Li2Ag4PtNi in R-3m, on the lattice of Li2Mg4PtNi; PBE; electronic density of states near the Fermi level (within about 0.2 eV) 0.376 states/eV per atom
Zr<sub>3</sub>Ag<sub>3</sub>Hg<sub>2</sub> in Pmm2; PET-MAD-S 1.6 (machine-learned potential); volume per atom 20.2 Å3/atom
CrAsBr in P-6m2, keeping the MoAsBr lattice; rSCAN; net magnetization 0.96 μB per atom
NbW3Mo2 in Amm2, +0.75% uniaxial strain along [010]; r2SCAN; unit cell dimension a 3.179 Å; b-axis lattice constant 4.550 Å; lattice constant c 13.45 Å; crystal density 14.29 g/cc; mean NN distance 2.730 Å; shortest Mo–neighbor distance in the first coordination shell 2.711 Å
Cr3Si-type Ti<sub>3</sub>Pt; EAM (force field); volume per atom 17.2 Å3/atom; vs measured: volume 15.91 Å³/atom (diffraction)
MgZnO<sub>2</sub> in P4/mmm, -1.5% (100) biaxial strain; PBE; lattice constant c 4.226 Å; crystal density 5.199 g/cc; mean NN distance 2.113 Å; shortest Zn–neighbor distance in the first coordination shell 2.113 Å; first-shell Zn bond distance (max.) 2.145 Å; relative change in the (100) interplanar spacing 1.014 %
Si-XII, +0.5% (0001) biaxial strain; SCC-DFTB (tight binding); E<sub>strained</sub> − E<sub>unstrained</sub> 0.581 meV/atom; average in-plane stress (σ<sub>xx</sub> + σ<sub>yy</sub>)/2 (tensile > 0) 1.023 GPa
ScCdInO<sub>4</sub> in R3m; PBEsol; elastic-constant Debye temperature T<sub>D</sub> 350.4 K